InClF2 [Cmcm]; r2SCAN+rVV10; volume: 20.8 Å³ per atom
Ba2O(O2) [P4/nmm, no. 129]; r²SCAN; magnetic moment: 0.00 μB per atom
MoO3 [C2]; r²SCAN; volume: 14.9 Å³ per atom; vs measured: MoO3 (Pnma): volume 12.69 Å³/atom (diffraction)
Hf31WO64 [P-42m, no. 111]; r²SCAN (remark: the magnetic order is undecided); magnetic moment: 0.02 μB per atom